Calculated properties

We ran GFN1-xTB (tight binding) on SnSi6Ge7 [R3m] (-1% uniaxial strain along [0001]) and found that its mean atomic volume is 24 Å³ per atom. We ran PET-MAD-S 1.6 (machine-learned potential) on CdZnO2 [P-4m2] (+1.2% biaxial strain in the (001) plane) and found that its wavenumber of the lowest-lying optical phonon at the Brillouin zone centre (negative if imaginary) is 105.4 1/cm. When Ag3Cu9Sn4 [Pm] (+4.5% strain applied along the [001] axis) is calculated with GGA-PBE, the density of states within about 0.4 eV of the Fermi energy is 0.275 states/eV per atom and the uniaxial tensile stress (negative in compression) is 2.148 GPa. We ran MACE-MPA-0 (machine-learned potential) on CuZn6O7 [R3m] (remark: without LO-TO splitting) and found that its maximum zone-center phonon frequency (no LO-TO splitting) is 520 1/cm. When Cs2AuMnCl6 [P-3m1] is calculated with MACE-MPA-0 (machine-learned potential), the ΔHf is -1.3 eV per atom. When a two-dimensional (2D) nanosheet of BiSbS3 is calculated with GGA-PBE (remark: doubtful), the E_vac − E_VBM is 6.3 eV. We ran GGA-PBEsol on Hf2ZrSiO8 [Cmmm] and found that its mean atomic volume is 11 Å³ per atom. We ran PBE+U on Eu7Tl3C2 [Cmmm] and found that its maximum atom-resolved spin moment is 6.770 μB. We ran GGA-PBEsol on VMo4Si10 [I4/mmm] (-0.8% strain applied along the [001] axis) and found that its average strain perpendicular to the loading direction is 0.151 %. We ran MACE-MPA-0 (machine-learned potential) on Au2PdSn3 [P-3m1] and found that its Voigt–Reuss–Hill shear modulus is 19.46 GPa, its E_VRH is 53.96 GPa, its second-order elastic constant C11 is 99.43 GPa, its second-order elastic constant C12 is 76.14 GPa, its second-order elastic constant C13 is 56.81 GPa and its second-order elastic constant C33 is 136.7 GPa. When EuPd2Sn2 [P4/nmm] is calculated with GGA-PBEsol (remark: doubtful), the density of states within about 0.2 eV of the Fermi energy is 1.024 states/eV per atom and the spin polarisation of the electronic states near the Fermi level is 55.57 %. We ran GGA-PBEsol on ordered Ga0.5Al0.5P0.25Sb0.75 [P-4m2] and found that its wavenumber of the lowest-lying optical phonon at the Brillouin zone centre (negative if imaginary) is 50.63 1/cm. We ran GGA-PBEsol on ordered Hg0.2Mg0.8S [R3m] (remark: without LO-TO splitting) and found that its maximum zone-center phonon frequency (no LO-TO splitting) is 394 1/cm. We ran GFN1-xTB (tight binding) on PbBi2Te4 [I-4m2] (at 6 GPa) and found that its mean atomic volume is 30 Å³ per atom. We ran GFN1-xTB (tight binding) on NaMo3Se3 [P63/m] (biaxial ε∥ = -1.5%, (11-20) plane) and found that its mean atomic volume is 19 Å³ per atom. We ran GGA-PBEsol on a sheet of FeTe (remark: doubtful: the cells may be in different spin or electronic states, so their differences needn't come from the stated change) and found that its unit-cell edge length a is 3.551 Å, its nearest-neighbor distance averaged over all atoms is 2.528 Å and its thickness between the outermost atoms is 3.646 Å. We ran GGA-PBEsol on ZnHfP2 [R3m] and found that its CBM effective mass is 0.82 m_e. When wurtzite AlP [P63mc] is calculated with GGA-PBE, the mean atomic volume is 21 Å³ per atom. We ran GGA-PBEsol on HfZr5N6 [C2/m] (+1.5% strain applied along the [010] axis) and found that its longest center-to-vertex distance in the Zr coordination polyhedron is 2.312 Å and its average strain perpendicular to the loading direction is -0.406 %. We ran GFN1-xTB (tight binding) on SnSi5 [P-3m1] and found that its wavenumber of the lowest-lying optical phonon at the Brillouin zone centre (negative if imaginary) is 33.59 1/cm. When B2 MgAg [Pm-3m] (+3% biaxial strain in the (001) plane) is calculated with PW91, the mean atomic volume is 19 Å³ per atom. As measured, unstrained MgAg (Pm-3m) has a volume of 18.16 Å³/atom (diffraction). When β-InSe is calculated with r2SCAN+D3(BJ) (remark: doubtful: it includes the strain energy of another functional's geometry), the ΔHf is -0.7 eV per atom. In the lab, InSe (R3m) shows a formation enthalpy of -118 kJ/mol (at 298 K). When In2AlPSb2 [Imm2] is calculated with PET-OMAD-S (machine-learned potential), the Voigt–Reuss–Hill shear modulus is 21.76 GPa and the E_VRH is 57.16 GPa. When hcp Ru is calculated with r²SCAN, the second-order elastic constant C13 is 188.3 GPa, the second-order elastic constant C33 is 700.1 GPa, the second-order elastic constant C44 is 201.0 GPa, the ν (Hill average) is 0.242, the longitudinal wave velocity of the polycrystalline aggregate is 7.095 km/s and the vt (polycrystal) is 4.140 km/s. In the lab, it shows a C13 of 168.2 GPa (hcp), a C33 of 640.5 GPa (hexagonal, single crystal, 293 K, ultrasonic), a C44 of 181 GPa, a Poisson's ratio of 0.25 (hcp), a longitudinal speed of sound of 6.53 km/s (hcp, 293 K) and a transverse speed of sound of 3668 m/s (polycrystal, 293 K). We ran HSE06@PBE on NaCl-type NaBr and found that its calculated band gap Eg is 5.3 eV. Experiment gives it a band gap of 7.7 eV (single crystal). When CaV2As2 [P-3m1] (biaxial ε∥ = +1.5%, (0001) plane) is calculated with GGA-PBE, the out-of-plane strain ε⊥ for the (0001) orientation is -0.919 %. We ran GGA-PBEsol on Hg2ZnTe3 [C2] (+0.5% strain applied along the [001] axis) and found that its energy difference ΔE with respect to the unstrained lattice is 0.093 meV per atom and its uniaxial tensile stress (negative in compression) is 0.213 GPa. When ordered InGa0.5Al0.5O3 [P-6m2] (+0.8% strain applied along the [0001] axis) is calculated with HSE06@PBE, the calculated band gap Eg is 3.1 eV. When LiLaBi2O7 [I-4m2] is calculated with LAK (remark: doubtful), the density of states within about 0.4 eV of the Fermi energy is 0.068 states/eV per atom. We ran r²SCAN on Pd3PtNiSi5 [P4mm] and found that its density of states within about 0.2 eV of the Fermi energy is 0.343 states/eV per atom. We ran rev-vdW-DF2 on a two-dimensional (2D) nanosheet of ordered GeSe0.5Te0.5 (ε_biax = +1% in plane) and found that its E_vac − E_CBM is 3.9 eV. When Fe4Co3Pd [P4/mmm] is calculated with PET-OMat-S (machine-learned potential), the second-order elastic constant C44 is 108.2 GPa.